Simulation summary

[PBEsol] InBSb2 [P-4m2]: average volume per atom = 25.4 Å^3/atom
[PET-MAD-S 1.6 (machine-learned potential)] orthorhombic ruthenium ditelluride, uniaxial strain ∥ [100]: +2.4%: average volume per atom = 23.4 Å^3/atom [measured: unstrained RuTe2 (Pnnm): volume 22.66 Å³/atom (diffraction)]
[PBEsol] PtPdNi2Si4 [Pm], under biaxial strain of +0.8% in the (010) plane: average volume per atom = 13.3 Å^3/atom
[PET-OMat-S (machine-learned potential)] HfZr2VS8 [P3m1] (remark: doubtful: it includes the strain energy of another functional's geometry): E_form = -1.33 eV per atom
[LDA] ZnSnN2 (zinc tin nitride) [P-6m2]: density of states within about 0.2 eV of the Fermi energy = 0.264 states/eV per atom
[MS2] LiRhSc2 [Fm-3m] (remark: doubtful: it includes the strain energy of another functional's geometry): E_form = -0.52 eV per atom
[r2SCAN] Ba2TiSnO6 [P4/mmm]: average volume per atom = 13.4 Å^3/atom
[PBEsol] Si3C [P-4m2], +2.4% biaxial strain in the (001) plane: density of states within about 0.2 eV of the Fermi energy = 0.099 states/eV per atom, energy relative to the unstrained structure = 11.22 meV per atom, average in-plane stress (tensile positive) = 5.127 GPa
[LDA] MgCdCl4, sheet: IP = 8.21 eV
[PW91] In6P5As [P3m1] (remark: doubtful: it includes the strain energy of another functional's geometry): E_form = -0.25 eV per atom
[r2SCAN+D3(BJ)] NbMoS3Se [P3m1]: calculated energy band gap = 0.00 eV
[r2SCAN+D3(BJ)] ordered InTe0.125S0.375Se0.5 [P3m1], [1-100] axis strained by +2%, remaining dimensions unchanged: energy relative to the unstrained structure = 2.458 meV per atom, uniaxial stress (tension positive) = 1.377 GPa
[PBE] Cd5Zn2SSe6 [R3m], (10-10) in-plane biaxial strain of +4.5%, no out-of-plane cell relaxation: directional harmonic mean hole mass ⟨1/m_h*⟩⁻¹ = 0.239 mₑ
[GLLB-SC] 2H delafossite copper(I) aluminate, uniaxial strain ∥ [0001]: -1.5%: calculated E_g^dir = 4.491 eV
[PET-MAD-S 1.6 (machine-learned potential)] TaTi3Si4 [Pm]: lowest q = 0 optical phonon frequency ν_opt (minus sign if imaginary) = 136.4 1/cm
[revPBE] SrTiO3 (strontium titanium oxide) [Amm2], uniaxial strain ∥ [001]: -1.5%: calculated energy band gap = 2.00 eV [measured: unstrained SrTiO3 (perovskite, Pm-3m): band gap 3.25 eV (indirect)]
[PBEsol] YCl3 (yttrium(III) chloride) [P6_3/m]: average volume per atom = 23.0 Å^3/atom [measured: YCl3 (C2/m): volume 31.05 Å³/atom (diffraction)]
[WC] α-Sn [Fd-3m]: density of states within about 0.2 eV of the Fermi energy = 0.068 states/eV per atom, shear modulus (VRH average) = 21.83 GPa, E_Hill = 55.95 GPa, single-crystal elastic constant C11 = 63.10 GPa, single-crystal elastic constant C12 = 32.47 GPa, single-crystal elastic constant C44 = 27.68 GPa [measured: C11 69 GPa (gray tin, 300 K), C12 29 GPa (diamond), C44 36.2 GPa (gray tin, 300 K); Sn (I41/amd): shear modulus 17.2 GPa; Sn (body-centred tetragonal, I41/amd): Young's modulus 55 GPa]
[PBEsol] ReSnS4, two-dimensional crystal: electron work function = 5.59 eV
[SevenNet-0 (machine-learned potential)] ordered Hf0.25Zr0.75O2 [P-4m2], under biaxial strain of -1.6% in the (001) plane: energy relative to the unstrained structure = 9.492 meV per atom, average in-plane stress (tensile positive) = -8.251 GPa
[MACE-MPA-0 (machine-learned potential)] ZrPtSi [Pnma], under biaxial strain of -1.5% in the (001) plane: average volume per atom = 16.3 Å^3/atom [measured: unstrained ZrPtSi (Pnma): volume 16.17 Å³/atom (295 K, diffraction)]
[PBEsol] ordered Sb0.5P0.5AsAl [Cm]: lowest q = 0 optical phonon frequency ν_opt (minus sign if imaginary) = 65.54 1/cm
[PBEsol] Ta2TiC3 [C2/m], uniaxial strain ∥ [100]: -4.5%: average volume per atom = 10.3 Å^3/atom
[PET-MAD-S 1.6 (machine-learned potential)] YAlO3 (yttrium monoaluminate) [R-3c], (0001) in-plane biaxial strain of +1.5%, no out-of-plane cell relaxation (remark: without LO-TO splitting): highest optical phonon frequency at Γ = 741 1/cm
[MACE-MPA-0 (machine-learned potential)] Ag2GeTe3 [Cc]: lowest q = 0 optical phonon frequency ν_opt (minus sign if imaginary) = 23.49 1/cm
[PET-OMat-S (machine-learned potential)] LiBiHfTiO6 [F-43m], at 12 GPa: average volume per atom = 11.9 Å^3/atom
[r2SCAN] BaAl2ZrO6 [R32]: average volume per atom = 10.8 Å^3/atom
[revPBE] NbTaV2O8 [Pm], +1% biaxial strain in the (001) plane: magnetic moment per atom = 0.33 Bohr magnetons per atom
[rev-vdW-DF2] α-diselenium dibromide: distance from bromine to the furthest atom in its first coordination sphere = 2.466 Å
[PET-OMat-S (machine-learned potential)] hcp Co [P63/mmc]: average volume per atom = 10.8 Å^3/atom [measured: volume 11.08 Å³/atom (diffraction)]
[PBE+D3(BJ)] WSeTe [P-3m1]: average volume per atom = 22.0 Å^3/atom
[HSEsol] GeZr2O6 [C222]: calculated energy band gap = 6.07 eV